Calculated properties

We ran GGA-PBEsol on Ag2HgS2SnTe2 (C2, no. 5) and found that its V/N is 27.9 A^3/atom.
We ran MS1 on PtSiTi (F-43m, no. 216) and found that its V/N is 16.8 A^3/atom.
We ran r²SCAN on CdSSeZn (Cm, no. 8) and found that its V/N is 24.0 A^3/atom.
We ran HSE06 on As2Sc3 (R-3m, no. 166) and found that its V/N is 22.8 A^3/atom. As measured, As2Sc3 (Pnma) has a volume of 20.49 Å³/atom (diffraction).
We ran PET-OMAD-S (machine-learned potential) on Si5Sn (I-4m2, no. 119) and found that its V/N is 22.1 A^3/atom.
When AsGa6P2Sb3 (C2/m, no. 12) is calculated with BEEF-vdW, the V/N is 21.7 A^3/atom.
We ran GGA-PBEsol on AlN8Sc7 (I4/mmm, no. 139) and found that its V/N is 10.8 A^3/atom.
We ran PET-OMat-S (machine-learned potential) on TiN (titanium mononitride) (Cm, no. 8) and found that its V/N is 10.8 A^3/atom. Measurements on TiN (Fm-3m) find a volume of 9.49 Å³/atom (diffraction).
When AlCdGaSTe3 (P1, no. 1) is calculated with TM, the V/N is 29.3 A^3/atom.
We ran revTPSS on Y2ScInN4 (Pmm2) (-3.6% uniaxial strain along [001]) and found that its V/N is 13.1 A^3/atom.
We ran r²SCAN on BaBi2Li4 (R-3m, no. 166) and found that its V/N is 26.1 A^3/atom.
We ran HSE06 on Bi3Lu5ScTe3 (Cm, no. 8) and found that its V/N is 28.3 A^3/atom.